First-principles data

According to rev-vdW-DF2, TeBr [P1̄] (remark: doubtful: it relaxed to a cell whose proportions differ from the given one's by over 8%) has a volume of 33.2 Å³/atom.

At the DFT-PBEsol level, Ca₆Cd₂N [Fm3̄m] ((111) in-plane biaxial strain of +0.5%) shows a volume of 27.8 Å³/atom.

At the rev-vdW-DF2 level, AgSnAs [R-3m] shows a volume of 23.5 Å³/atom.

At the r2SCAN+rVV10 level, huanzalaite (magnesium tungstate) ((001) in-plane biaxial strain of +1%) shows a volume of 11.0 Å³/atom. When unstrained MgWO4 (P2/c) is measured, the volume is 10.98 Å³/atom (diffraction).